compound, space group, system, method, remark, result, measured
D019 Ti₃In, No. 194, -, r2SCAN meta-GGA, -, unit-cell edge length a 5.901 Å; unit-cell parameter c 4.775 Å, "a = 5.92 Å (D0_19 (Ni3Sn type), 298 K, X-ray diffraction)"
trigonal In₂AlN₃(112̄0) surface, No. 164, 9.4 Å film, r2SCAN meta-GGA, -, surface formation energy 1.78 J/m2, -
triclinic CdAl₂S₃Se, No. 1, "Alᵢ[0] center, 35-atom cell", r2SCAN meta-GGA, -, net magnetic moment of the simulation cell (spin only) 1 μ_B; largest local spin magnetic moment μ_spin 0.234 μ_B, -
Sn2SSe3, Pmn21, "sheet, 2 layers", PBEsol+D3, doubtful, valence band maximum below the vacuum level 5.96 eV, -
trigonal KLi₂AcBi₂(112̄0) surface, No. 164, 4.9 Å film, r2SCAN meta-GGA, -, valence band maximum below the vacuum level 3.43 eV, -
monoclinic Nb₅Mo₇Pt₂Al₂, No. 6, -, r2SCAN meta-GGA, -, density of electronic states g(E) within roughly 0.4 eV on either side of the Fermi level 0.872 states/eV per atom, -
rhombohedral ZnInAsSe(112̄0) surface, No. 160, 8.3 Å film, HSE06 hybrid DFT, -, surface formation energy 0.41 J/m2, -
monoclinic Ga₂Al₃P₅, No. 8, -, DFT (PBEsol), -, atomic volume 20.3 Å³ per atom, -
Y2IrNi, Amm2, "(110) surface, 8.4 Å film", MACE-MPA-0 (machine-learned potential), -, surface formation energy 1.10 J/m2, -
monoclinic Ag₂Cu₂AlInGa₂Se₄Te₄, No. 5, -, DFT (PBEsol), doubtful: the gap is so narrow that the bands may be inverted, electron effective mass m* 0.04 m0, -
tetragonal MnIr₃Al₂, No. 123, -, v2-sregTM, -, density of electronic states g(E) within roughly 0.4 eV on either side of the Fermi level 0.393 states/eV per atom; largest local spin magnetic moment μ_spin 3.525 μ_B, -
ScTa₂Ga₄, -, "(101)-oriented film, about 13 Å thick (on the ordered crystal's own axes), with Al for the outermost Ga", DFT (PBEsol), -, mean nearest-neighbour (NN) spacing 2.677 Å; geometric thickness (center to center of the outermost atoms) 11.05 Å; distance from a substituent to the closest unsubstituted atom of the slab 2.713 Å, -
delafossite cuprous aluminate, No. 166, "Ir(Cu) center, 1 in 16", HSE06 hybrid DFT, -, calculated width of the largest electronic gap close to EF 1.717 eV; net magnetic moment of the simulation cell (spin only) 2 μ_B; largest local spin magnetic moment μ_spin 1.560 μ_B, -
Mn2Ga2Se5, P-3m1, -, HSE06 hybrid DFT, not the ground state, largest local spin magnetic moment μ_spin 4.595 μ_B, -
tetragonal CaAuCuGe₂(100) surface, No. 119, 10.6 Å film, PET-OMAD-S (machine-learned potential), -, surface formation energy 0.91 J/m2, -
tetragonal MgCoGe(100) surface, No. 129, 5.8 Å film, HSE06 hybrid DFT, doubtful: it includes the strain energy of another functional's geometry, surface formation energy 1.60 J/m2, -
NbMo7, P4/mmm, "W substituting for Mo (site 1 of 4), 1 in 28", GAM, -, density of electronic states g(E) within roughly 0.4 eV on either side of the Fermi level 0.532 states/eV per atom, -
antifluorite lithia, -, -, PBE0, -, calculated width of the largest electronic gap close to EF 7.369 eV; calculated occupied-unoccupied gap 7.369 eV, band gap 8.0 eV
cubic Sr₂P, No. 227, -, DFT (PBEsol), -, density of electronic states g(E) within roughly 0.4 eV on either side of the Fermi level 0.493 states/eV per atom; Voigt–Reuss–Hill shear modulus 10.29 GPa; VRH-averaged elastic modulus E 26.35 GPa; elastic modulus C11 29.60 GPa; elastic modulus C12 15.17 GPa; elastic modulus C44 13.06 GPa, -
CuF3, R-3c, "Cd substituting for Cu, 1 in 8", r2SCAN meta-GGA, doubtful, substitution energy E_sub -0.93 eV, -
BaAgCrTe3, P21/m, "(001) surface, 9.5 Å film", vdW-DF2, doubtful: it includes the strain energy of another functional's geometry, surface formation energy 0.23 J/m2, -
monoclinic barium metavanadate(010) surface, No. 12, 7.5 Å film, HISS, -, calculated E_gap 5.30 eV, -
monoclinic Ba₂CaAg₂S₄, No. 12, -, r2SCAN meta-GGA, -, electron effective mass m* 0.34 m0, -
Sn3Ge7Si2, P3m1, "Bi substituting for Sn (next to 1 Ge and 3 Sn), 1 in 9", r2SCAN+SOC, -, density of electronic states g(E) within roughly 0.4 eV on either side of the Fermi level 0.203 states/eV per atom, -
LaAg₂Zn, -, "(112̄0)-oriented film, about 11 Å thick (on the ordered crystal's own axes), with Au for the outermost Ag", r2SCAN meta-GGA, -, density of electronic states g(E) within roughly 0.2 eV on either side of the Fermi level 0.713 states/eV per atom, -
rhombohedral barium hexafluoroplumbate, No. 148, -, DFT (PBEsol), without LO-TO splitting, highest optical phonon frequency at Γ 495 cm-1, -
monoclinic SbSe, No. 12, "2D sheet, 3 layers", r2SCAN+D3(BJ), -, density of electronic states g(E) within roughly 0.2 eV on either side of the Fermi level 0.049 states/eV per atom, -
rhombohedral Mg₄PtSi₂, No. 166, "Al(Pt) center, 1 in 4", r2SCAN meta-GGA, -, unit-cell edge length a 4.419 Å; unit-cell parameter c 25.28 Å; average distance from the dopant site to its 2 nearest neighbors 2.396 Å; ΔV_atom/V_atom 1.118 %, -
Mg2LaPd, Cmcm, "(010) surface, 10.4 Å film", HSE06 hybrid DFT, doubtful: it includes the strain energy of another functional's geometry, surface formation energy 0.94 J/m2, -
monoclinic Mg₃AuZn₈, No. 8, "Va(Mg)[0] center (next to 3 Au, 1 Mg and 12 Zn), 36-atom cell", r2SCAN meta-GGA, -, density of electronic states g(E) within roughly 0.4 eV on either side of the Fermi level 0.237 states/eV per atom, -
monoclinic Mg₃Zn₃S₄Se₂, No. 8, "Va(Zn)[0] center (site 2 of 3), 36-atom cell, from the pure elements", mBEEF, doubtful: it includes the strain energy of another functional's geometry, energy of formation 3.88 eV, -
Sr2SnO4, P42/ncm, "Te substituting for Sn, 1 in 4", DFT (PBEsol), -, calculated width of the largest electronic gap close to EF 0.978 eV; calculated occupied-unoccupied gap 0.869 eV, "undoped Sr2SnO4 (Cmce): optical gap 4.6 eV (roughly, at an unstated temperature, by optical absorption)"